DFT results

PET-MAD-S 1.6 (machine-learned potential) gives AgLaO2 (space group P63/mmc) a V/N of 16.1 Å3/atom.
r²SCAN gives cubic ordered Sc₀.₇₅Al₀.₂₅N (space group Pm3̄m) (under biaxial strain of +4.5% in the (001) plane) a V/N of 11.5 Å3/atom.
TM predicts that TaInS2 (space group P-6m2) (+2.4% uniaxial strain along [0001]) has a V/N of 20.7 Å3/atom.
MACE-MPA-0 (machine-learned potential) gives Ti4C5 (space group I4/m) a V/N of 11.1 Å3/atom.
r2SCAN+rVV10 predicts that theta-TaN (space group P-6m2) has a V/N of 10.8 Å3/atom. In the lab, TaN (P-6m2) shows a volume of 10.78 Å³/atom (diffraction).
HSE06 gives monoclinic Mg₂ZrS₃O (space group Cm) a V/N of 21.3 Å3/atom.
rev-vdW-DF2 predicts that 1T-TaS₂ (space group P3̄m1) has a V/N of 19.2 Å3/atom. Experimentally, TaS2 (Fmm2) has a volume of 35.06 Å³/atom (diffraction).
PBEsol gives rhombohedral ordered In₀.₈Al₀.₂P₀.₄Sb₀.₆ (space group R3m) a V/N of 29.7 Å3/atom.
r²SCAN predicts that Rb2NaAlF6 (space group P-3m1) has a V/N of 17.3 Å3/atom.
HSE06 gives hexagonal Ti₄GaSn (space group P6̄m2) (under biaxial strain of -4.5% in the (112̄0) plane) a V/N of 15.9 Å3/atom.
PBEsol predicts that SnGe12Si3 (space group P3m1) has a V/N of 22.9 Å3/atom.
r2SCAN+rVV10 gives rhombohedral ordered Sn₀.₅Ge₁.₅O₃ (space group R3) (at 0.5 GPa) a V/N of 14.0 Å3/atom.
WC gives cubic CaLaCd₂ (space group Fm3̄m) a V/N of 27.9 Å3/atom.
HSE06 gives HfZrCSb (space group P-6m2) a V/N of 17.5 Å3/atom.
MACE-MPA-0 (machine-learned potential) gives HfNi2P2 (space group P-3m1) a V/N of 14.4 Å3/atom.
HSE06 predicts that rhombohedral Hf₂ZnN (space group R3̄m) has a V/N of 15.6 Å3/atom.
PET-OMAD-S+D3(BJ) (machine-learned potential) gives rhombohedral HfSe₂ (space group R3̄m) (at 1 GPa) a V/N of 22.6 Å3/atom.
TM predicts that orthorhombic V₅Al (space group Cmmm) has a V/N of 13.6 Å3/atom.
LDA+SOC predicts that hexagonal RuIr (space group P6̄m2) has a V/N of 13.6 Å3/atom.
HSE06 gives Mg2Y6Ga3Si (space group I4mm) (-2.4% biaxial strain in the (001) plane) a V/N of 23.5 Å3/atom.
vdW-DF3-opt2 gives rhombohedral In₂PbBr₆ (space group R3) a V/N of 32.5 Å3/atom.
vdW-DF-cx gives orthorhombic ordered K₀.₅Rb₀.₅F₂ (space group Cmmm) a V/N of 17.7 Å3/atom.
LDA gives tetragonal HfTaZnGa (space group I4̄m2) a V/N of 16.0 Å3/atom.
vdW-DF3-opt2 gives triclinic BaAlGaO₄ (space group P1) a V/N of 15.5 Å3/atom.
HSE06 gives orthorhombic ordered Hg₀.₈Cd₀.₂Se₀.₄Te₀.₆ (space group Imm2) (under biaxial strain of +0.5% in the (010) plane) a V/N of 33.0 Å3/atom.
SevenNet-0 (machine-learned potential) gives hcp Al (-1.6% strain applied along the [0001] axis) a V/N of 16.4 Å3/atom. When unstrained Al (Fm-3m) is measured, the volume is 16.41 Å³/atom (diffraction).
PET-OMat-S (machine-learned potential) predicts that cubic NbCo₂Zn (space group Fm3̄m) (under biaxial strain of -1.2% in the (001) plane) has a V/N of 13.0 Å3/atom.
LDA gives CuBS2 (space group I-42d) a V/N of 13.5 Å3/atom.
MACE-MPA-0 (machine-learned potential) gives monoclinic Ru₂Ni₃ (space group C2/m) a V/N of 12.3 Å3/atom.
r²SCAN gives monoclinic NiPtAg₂O₄ (space group P2/m) (+1.5% strain applied along the [010] axis) a V/N of 12.9 Å3/atom.
PBEsol gives CuAu-type In₀.₅Ga₀.₅P (+1% strain applied along the [001] axis) a V/N of 22.7 Å3/atom.
LAK predicts that SrAl2C2 (space group P-3m1) (-0.5% biaxial strain in the (0001) plane) has a V/N of 14.1 Å3/atom.